We ran PBE+D3(BJ) on ordered WS1.25Se0.75 (P3m1) and found that its length of lattice vector a is 3.200 Å, its unit-cell edge length c is 24.77 Å, its density ρ is 8.564 g cm⁻³, its mean nearest-neighbour (NN) spacing is 2.441 Å, its shortest bond length from W to its first coordination sphere is 2.409 Å and its longest center-to-vertex distance in the W coordination polyhedron is 2.529 Å.
When CuInO2 (R3m) is calculated with DFT-PBE, the length of lattice vector a is 3.476 Å, the unit-cell edge length c is 16.37 Å, the density ρ is 6.119 g cm⁻³, the mean nearest-neighbour (NN) spacing is 2.077 Å, the shortest bond length from In to its first coordination sphere is 2.118 Å and the longest center-to-vertex distance in the In coordination polyhedron is 2.140 Å.
When PdNiSi2 (Pmn2_1) is calculated with DFT-PBE, the length of lattice vector a is 3.412 Å, the lattice constant b is 5.441 Å, the unit-cell edge length c is 5.927 Å, the density ρ is 6.679 g cm⁻³, the mean nearest-neighbour (NN) spacing is 2.359 Å and the shortest bond length from Si to its first coordination sphere is 2.358 Å.
We ran PBE+D3(BJ) on Sn2PtS5Se (P3m1) (+0.5% [0001] uniaxial strain) and found that its length of lattice vector a is 3.658 Å, its unit-cell edge length c is 16.51 Å, its density ρ is 5.833 g cm⁻³, its mean nearest-neighbour (NN) spacing is 2.535 Å, its shortest bond length from Sn to its first coordination sphere is 2.577 Å and its longest center-to-vertex distance in the Sn coordination polyhedron is 2.675 Å.
When ZrWC2 (P-6m2) (biaxial ε∥ = +1%, (0001) plane) is calculated with DFT-PBEsol, the length of lattice vector a is 3.065 Å, the unit-cell edge length c is 5.761 Å, the density ρ is 10.60 g cm⁻³, the mean nearest-neighbour (NN) spacing is 2.241 Å, the shortest bond length from Zr to its first coordination sphere is 2.369 Å and the longest center-to-vertex distance in the Zr coordination polyhedron is 2.369 Å.
We ran PBE+U on EuBe2Si2O7 (Pmn2_1) and found that its length of lattice vector a is 11.70 Å, its lattice constant b is 4.891 Å and its unit-cell edge length c is 4.666 Å.
We ran DFT-PBEsol on Zn2SnGeO6 (R3) (biaxial ε∥ = -1.6%, (0001) plane) and found that its length of lattice vector a is 5.078 Å, its unit-cell edge length c is 13.79 Å, its density ρ is 6.766 g cm⁻³, its mean nearest-neighbour (NN) spacing is 1.930 Å, its shortest bond length from Zn to its first coordination sphere is 1.962 Å and its longest center-to-vertex distance in the Zn coordination polyhedron is 1.979 Å.
We ran PBE+U on Ba2La2Mn4O11 (Cmmm) and found that its length of lattice vector a is 8.266 Å, its lattice constant b is 15.72 Å and its unit-cell edge length c is 3.904 Å. Measurements on it find a = 8.19, b = 15.47, c = 3.86 Å (neutron powder diffraction, on the paper's own axes).
When ordered Ga0.5Al0.5Bi (P-4m2) (-2% [001] uniaxial strain) is calculated with DFT-PBE, the length of lattice vector a is 4.597 Å, the unit-cell edge length c is 6.293 Å, the density ρ is 6.428 g cm⁻³, the mean nearest-neighbour (NN) spacing is 2.784 Å, the shortest bond length from Bi to its first coordination sphere is 2.783 Å and the longest center-to-vertex distance in the Bi coordination polyhedron is 2.787 Å.
When InGaAsSb (Cm) is calculated with DFT-PBEsol, the length of lattice vector a is 14.32 Å, the lattice constant b is 4.311 Å, the unit-cell edge length c is 7.476 Å, the density ρ is 5.571 g cm⁻³, the mean nearest-neighbour (NN) spacing is 2.566 Å and the conventional unit-cell parameter β is 100.0 degrees.
When L12 Fe3Pt (Pm-3m) is calculated with DFT-PBEsol, the length of lattice vector a is 3.673 Å, the density ρ is 12.15 g cm⁻³ and the mean nearest-neighbour (NN) spacing is 2.597 Å. In experiments on it, a = 3.727 Å.
We ran DFT-PBE on tetragonal BaTiO3 (P4mm) (+1.6% [001] uniaxial strain) and found that its length of lattice vector a is 3.983 Å, its unit-cell edge length c is 4.295 Å, its density ρ is 5.683 g cm⁻³, its mean nearest-neighbour (NN) spacing is 2.089 Å, its shortest bond length from Ba to its first coordination sphere is 2.820 Å and its longest center-to-vertex distance in the Ba coordination polyhedron is 3.041 Å. In the lab, unstrained BaTiO3 (P4mm) shows a density of 6.08 g/cm³. In the lab, unstrained BaTiO3 (tetragonal perovskite, P4mm) shows a = 3.99, c = 4.04 Å.
When BaSiN2 (Cmce) (-1% uniaxial strain along [010]) is calculated with DFT-PBE, the length of lattice vector a is 5.665 Å, the lattice constant b is 11.48 Å, the unit-cell edge length c is 7.674 Å, the density ρ is 5.150 g cm⁻³, the mean nearest-neighbour (NN) spacing is 2.021 Å and the shortest bond length from N to its first coordination sphere is 1.732 Å. Measurements on BaSiN2 (Cmce) find a = 5.605, b = 11.361, c = 7.585 Å (150 K, diffraction, on the paper's own axes).
When La2AlGaO6 (R-3) (at 20 GPa) is calculated with DFT-PBE, the length of lattice vector a is 5.334 Å, the unit-cell edge length c is 12.91 Å, the density ρ is 7.367 g cm⁻³, the mean nearest-neighbour (NN) spacing is 1.976 Å, the shortest bond length from Ga to its first coordination sphere is 1.933 Å and the longest center-to-vertex distance in the Ga coordination polyhedron is 1.933 Å.
We ran DFT-PBEsol on Ru3Co (Imm2) (-3% [010] uniaxial strain) and found that its length of lattice vector a is 2.687 Å, its lattice constant b is 8.066 Å, its unit-cell edge length c is 4.582 Å, its density ρ is 12.11 g cm⁻³, its mean nearest-neighbour (NN) spacing is 2.518 Å and its shortest bond length from Co to its first coordination sphere is 2.514 Å.
When Bi2Sb2S3Te3 (Cm) (-1.5% [010] uniaxial strain) is calculated with PBE+D3(BJ), the length of lattice vector a is 19.51 Å, the lattice constant b is 4.079 Å, the unit-cell edge length c is 7.195 Å, the density ρ is 6.647 g cm⁻³, the mean nearest-neighbour (NN) spacing is 2.822 Å and the shortest bond length from Bi to its first coordination sphere is 2.733 Å.
When ordered Sn0.5Si0.5Pb2 (P3m1) (at 1.5 GPa) is calculated with DFT-PBE, the length of lattice vector a is 4.641 Å, the unit-cell edge length c is 23.53 Å, the density ρ is 7.381 g cm⁻³, the mean nearest-neighbour (NN) spacing is 2.821 Å, the shortest bond length from Sn to its first coordination sphere is 2.764 Å and the longest center-to-vertex distance in the Sn coordination polyhedron is 2.963 Å.
When TbNiSn3 (Pm-3m) is calculated with DFT-PBE, the length of lattice vector a is 6.973 Å.
We ran PBE+U on Rb6V2O7 (P2_1/c) and found that its length of lattice vector a is 6.960 Å, its lattice constant b is 9.586 Å, its unit-cell edge length c is 11.85 Å and its conventional unit-cell parameter β is 124.0 degrees.
When CuVSSe (Pmm2) (biaxial ε∥ = -1%, (001) plane) is calculated with DFT-PBEsol, the length of lattice vector a is 3.818 Å, the lattice constant b is 3.824 Å, the unit-cell edge length c is 5.328 Å, the density ρ is 4.815 g cm⁻³, the mean nearest-neighbour (NN) spacing is 2.287 Å and the shortest bond length from Se to its first coordination sphere is 2.407 Å.
We ran DFT-r2SCAN on Sc3Ga2AlN6 (Cm) (at 12 GPa) and found that its length of lattice vector a is 11.03 Å, its lattice constant b is 3.319 Å, its unit-cell edge length c is 7.561 Å, its density ρ is 4.639 g cm⁻³, its mean nearest-neighbour (NN) spacing is 1.936 Å and its shortest bond length from N to its first coordination sphere is 1.816 Å.
When TaW3Ag (Cm) (at 2.5 GPa) is calculated with DFT-r2SCAN, the length of lattice vector a is 13.31 Å, the lattice constant b is 4.569 Å, the unit-cell edge length c is 2.709 Å, the density ρ is 17.07 g cm⁻³, the mean nearest-neighbour (NN) spacing is 2.709 Å and the shortest bond length from Ag to its first coordination sphere is 2.709 Å.
When TaNbO5 (Pmc2_1) (biaxial ε∥ = -1.5%, (010) plane) is calculated with DFT-r2SCAN, the length of lattice vector a is 3.503 Å, the lattice constant b is 12.23 Å, the unit-cell edge length c is 5.490 Å, the density ρ is 4.996 g cm⁻³, the mean nearest-neighbour (NN) spacing is 1.854 Å and the shortest bond length from O to its first coordination sphere is 1.795 Å.
We ran DFT-PBEsol on MnP-type FeP (Pnma) and found that its length of lattice vector a is 5.104 Å, its lattice constant b is 3.007 Å, its unit-cell edge length c is 5.716 Å, its density ρ is 6.573 g cm⁻³ and its mean nearest-neighbour (NN) spacing is 2.208 Å. As measured, it has a = 5.197, b = 3.099, c = 5.794 Å (orthorhombic MnP-type, 300 K, Pnma setting, diffraction, on the paper's own axes) and a density of 6.07 g/cm³ (orthorhombic).